Computed values

PBEsol+D3(BJ) run on GeO4Si in Cmmm, No. 65, (100) slab, 6.1 Å slab finished: calculated Eg = 2.9 eV
HSE06@PBE run on PdPtS2Se2 in P21/c, No. 14, (001) slab, 8.4 Å slab finished: calculated Eg = 0.6 eV
rSCAN run on rhombohedral lithium niobate in R3c, No. 161 finished: calculated Eg = 3.9 eV; vs experiment: band gap 4.0 eV (trigonal)
HSE06 run on bronze-phase titanium dioxide finished: calculated Eg = 4.4 eV; vs experiment: band gap 3.0 eV (TiO2 (B), n-type)
PBE run on Ag2F5Li3 in Immm, No. 71 finished: calculated Eg = 1.3 eV
HSE06@PBE run on tetragonal germanium dioxide, (100) slab, 11.2 Å slab finished: calculated Eg = 3.5 eV; vs experiment: bulk GeO2 (rutile, P42/mnm): band gap 4.68 eV
r2SCAN run on BiInNi2 in Pmn21, No. 31, (100) slab, 8.0 Å slab finished: calculated Eg = 0.0 eV
HSE06 run on zinc-blende HgSe in F-43m, (110) surface, 13.0 Å film finished: calculated Eg = 1.0 eV; vs experiment: bulk HgSe (F-43m): band gap 0.0 eV (zero-gap material)
PBE run on Ge4Si in C2/m, (100) surface, 5.8 Å film, hydrogen-capped finished: calculated Eg = 1.6 eV; vs experiment: bulk Ge0.8Si0.2 (diamond, random alloy, Fd-3m): band gap 0.85 eV (300 K)
PBEsol run on TiSiC2 in P63mc, (11-20) surface, 8.1 Å film finished: calculated Eg = 0.6 eV
HSE06@PBE run on ZrOS in P213, (001) surface, 11.3 Å film finished: calculated Eg = 3.2 eV
r2SCAN run on VSnSe4 in P2/m, sheet, 1 layer finished: calculated Eg = 0.0 eV
HSEsol run on CrMoO5S in Pm, No. 6, ultrathin sheet, thickness 1 layer (remark: doubtful) finished: calculated Eg = 2.4 eV
PBE run on AsIn2N in Pmn21, No. 31, (100) slab, 3.9 Å slab finished: calculated Eg = 1.5 eV
PBEsol run on MgSiAs2 in P3m1, (11-20) surface, 6.0 Å film finished: calculated Eg = 0.0 eV; vs experiment: bulk MgSiAs2 (I-42d): optical gap 1.83 eV (at an unstated temperature)
WC run on HfSi4V in Amm2, No. 38, (010) slab, 7.1 Å slab finished: calculated Eg = 0.0 eV
PBEsol run on AlAsGa2P2 in P3m1, No. 156, (11-20) slab, 5.9 Å slab finished: calculated Eg = 0.3 eV
PBEsol run on cadmium tin arsenide in R-3m, No. 166, (11-20) slab, 8.0 Å slab finished: calculated Eg = 0.0 eV; vs experiment: bulk CdSnAs2 (I-42d): band gap 0.26 eV
r2SCAN+rVV10 run on L12 AlFe3 in Pm-3m, No. 221 finished: calculated Eg = 0.0 eV; vs experiment: AlFe3 (Fm-3m): band gap 0 eV (metallic, no gap)
HSE06@PBE run on GeSeSnTe in Pm, No. 6, ultrathin sheet, thickness 1 layer finished: calculated Eg = 1.1 eV
PBEsol run on BiO2TeY in I4mm, No. 107, (100) slab, 7.8 Å slab finished: calculated Eg = 1.3 eV
HSE06 run on As3Mg6P in R-3m, No. 166 finished: calculated Eg = 1.3 eV
PBE+D3 run on AsGaInP in P3m1, No. 156 finished: calculated Eg = 0.1 eV
r2SCAN run on GeSiTi in C2/c, No. 15, (001) slab, 10.8 Å slab finished: calculated Eg = 0.0 eV
PBEsol run on Ga2SeTe, ultrathin sheet finished: calculated Eg = 1.2 eV
GW (G0W0 from PBE) run on Ge2STe in P21/m finished: calculated Eg = 0.4 eV
RPBE run on Ru3Sb in Pm-3m, No. 221, (111) slab, 4.5 Å slab finished: calculated Eg = 0.0 eV
LDA run on rock-salt PbTe in Fm-3m, (001) surface, 19.7 Å film finished: calculated Eg = 1.0 eV; vs experiment: bulk PbTe (cubic, Fm-3m): band gap 0.31 eV (298 K)
HSE06@PBE run on berndtite (tin disulfide) in P-3m1, No. 164, ultrathin sheet, thickness 1 layer finished: calculated Eg = 2.4 eV; vs experiment: SnS2 (P-3m1): band gap 2.27 eV (monolayer)
PBE run on ScPdSb, (110) film, about 9 Å thick (on the ordered crystal's own axes), with Ga for the outermost Sb finished: calculated Eg = 0.0 eV
HSE06@PBE run on Al2As5Ga3 in Cm, No. 8, (010) slab, 6.0 Å slab finished: calculated Eg = 0.9 eV; vs experiment: Al0.40Ga0.60As (alloy, F-43m): band gap 1.92 eV (film, 296 K, band-edge photoluminescence peak energy, composition by AES)
HSE06@PBE run on 1T-HfSe2 in P-3m1, sheet, 1 layer finished: calculated Eg = 1.3 eV; vs experiment: HfSe2 (P-3m1): band gap 1.13 eV (n-type)